Simulation summary

We ran PET-MAD-S 1.6+D3(BJ) (machine-learned potential) on Mo4S6SeTe [#6] (+1.5% shear, axes [010] and [001]) and found that its energy difference ΔE with respect to the unstrained lattice is 0.242 meV/atom and its shear stress component is 0.236 GPa.
When Ba2Si3Ge [#44] (+3% uniaxial strain parallel to [010]) is calculated with PET-OMat-S (machine-learned potential), the volume is 26.9 Å³/atom.
We ran PET-MAD-S 1.6 (machine-learned potential) on AgMo [#65] (+1.5% shear, axes [010] and [100]) and found that its lowest zone-centre optic mode frequency (negative when imaginary) is 57.72 cm-1.
When Zn5Fe5CdCa [#156] is calculated with PBEsol, the net magnetic moment μ is 0.89 μ_B/atom.
We ran PBE+D3(BJ) on 1T-NbS2 [#164] and found that its lowest zone-centre optic mode frequency (negative when imaginary) is 231.3 cm-1.
We ran PET-OMat-S (machine-learned potential) on Ga3In4P6As [#160] and found that its lowest zone-centre optic mode frequency (negative when imaginary) is 31.40 cm-1.
As measured, CaF2 (Fm-3m) has a smallest direct gap of 12.1 eV (far-UV reflectance). We ran HSE06 on cubic CaF2 and found that its calculated smallest valence-to-conduction band gap at the same k-point is 9.684 eV.
When SnZrBa2O6 [#123] (at a pressure of 4 GPa) is calculated with PBEsol, the cell length a is 5.824 Å, the unit-cell edge length c is 4.147 Å, the density ρ is 6.854 g/cm^3, the mean nearest-neighbour distance is 2.229 Å and the ⟨d⟩ from the Zr site to its 6 NNs is 2.070 Å.
When Al2SeS [#31] is calculated with PBE, the εs is 9.4.
We ran PBE on GaB3P4 [#215] and found that its bulk modulus B is 131 GPa.
When ZrCu [Pm-3m] is calculated with LDA, the volume is 16.3 Å³/atom.
When MoWSeTe3 [#156] ((0001) plane strained biaxially by -0.5%) is calculated with rev-vdW-DF2, the energy difference ΔE with respect to the unstrained lattice is 0.682 meV/atom and the mean biaxial stress (tension positive) is -0.846 GPa.